{"formula": "C14 TaCo2", "sg": "P63/mmc", "xc": "r2SCAN", "V/N [Å^3/atom]": 13, "expt.": "TaCo2 (Fd-3m): volume 12.59 Å³/atom (diffraction)"}
{"formula": "orthorhombic CdAlSbTe", "sg": "Pmn21, No. 31", "xc": "HSEsol", "V/N [Å^3/atom]": 31}
{"formula": "orthorhombic Si2S3", "sg": "Pnma, No. 62", "xc": "r2SCAN+rVV10", "V/N [Å^3/atom]": 20}
{"formula": "monoclinic Fe7GaAl4", "sg": "Cm, No. 8", "xc": "r2SCAN", "V/N [Å^3/atom]": 13}
{"formula": "double perovskite Sr2AlTaO6", "sg": "Fm-3m, No. 225", "xc": "HSE06", "V/N [Å^3/atom]": 12}
{"formula": "monoclinic Tb2SnSe4", "sg": "P2/m, No. 10", "xc": "HSE06", "V/N [Å^3/atom]": 29}
{"formula": "rhombohedral Bi2GeTe4", "sg": "R-3m, No. 166", "xc": "optB86b-vdW", "V/N [Å^3/atom]": 32, "expt.": "volume 29.61 Å³/atom (diffraction)"}
{"formula": "Sc2SO6", "sg": "P212121", "xc": "r2SCAN", "V/N [Å^3/atom]": 10}
{"formula": "orthorhombic MgAl2GeN4", "sg": "Pmn21, No. 31", "xc": "HSE06", "V/N [Å^3/atom]": 11}
{"formula": "chalcopyrite LiGaTe2", "sg": "I-42d", "xc": "r2SCAN", "V/N [Å^3/atom]": 30}
{"formula": "monoclinic Ho2IrCu", "sg": "P21/m, No. 11", "xc": "r2SCAN", "V/N [Å^3/atom]": 21}
{"formula": "rhombohedral Sb8S3", "sg": "R-3m, No. 166", "xc": "rev-vdW-DF2", "V/N [Å^3/atom]": 28}
{"formula": "orthorhombic MgFeSiO4", "sg": "Pnma, No. 62", "xc": "r2SCAN+U", "V/N [Å^3/atom]": 11}
{"formula": "orthorhombic RbKSbF5", "sg": "Cmcm, No. 63", "xc": "HSE06", "V/N [Å^3/atom]": 20}
{"formula": "MgNiF6", "sg": "R-3", "xc": "r2SCAN", "V/N [Å^3/atom]": 11}
{"formula": "monoclinic Ba3Ag3Zn", "sg": "C2/m, No. 12", "xc": "r2SCAN", "V/N [Å^3/atom]": 33}
{"formula": "cubic Li2CdSn", "sg": "Fm-3m, No. 225", "xc": "r2SCAN", "V/N [Å^3/atom]": 19}
{"formula": "tetragonal KTbSe4", "sg": "P4/nbm, No. 125", "xc": "r2SCAN", "V/N [Å^3/atom]": 27}
{"formula": "trigonal Mg2Al2S5", "sg": "P-3m1, No. 164", "xc": "rev-vdW-DF2", "V/N [Å^3/atom]": 20}
{"formula": "orthorhombic Tb2Ni2Zn", "sg": "Immm, No. 71", "xc": "r2SCAN", "V/N [Å^3/atom]": 18}
{"formula": "α-TiO", "sg": "C2/m, No. 12", "xc": "r2SCAN", "V/N [Å^3/atom]": 11, "expt.": "volume 10.80 Å³/atom (diffraction)"}
{"formula": "tetragonal CaGa2Te4", "sg": "I422, No. 97", "xc": "r2SCAN", "V/N [Å^3/atom]": 32}
{"formula": "monoclinic ZrTa5C5", "sg": "C2/m, No. 12", "xc": "r2SCAN", "V/N [Å^3/atom]": 12}
{"formula": "tetragonal Cu2GaAlSe4", "sg": "I-4, No. 82", "xc": "HSE06", "V/N [Å^3/atom]": 22}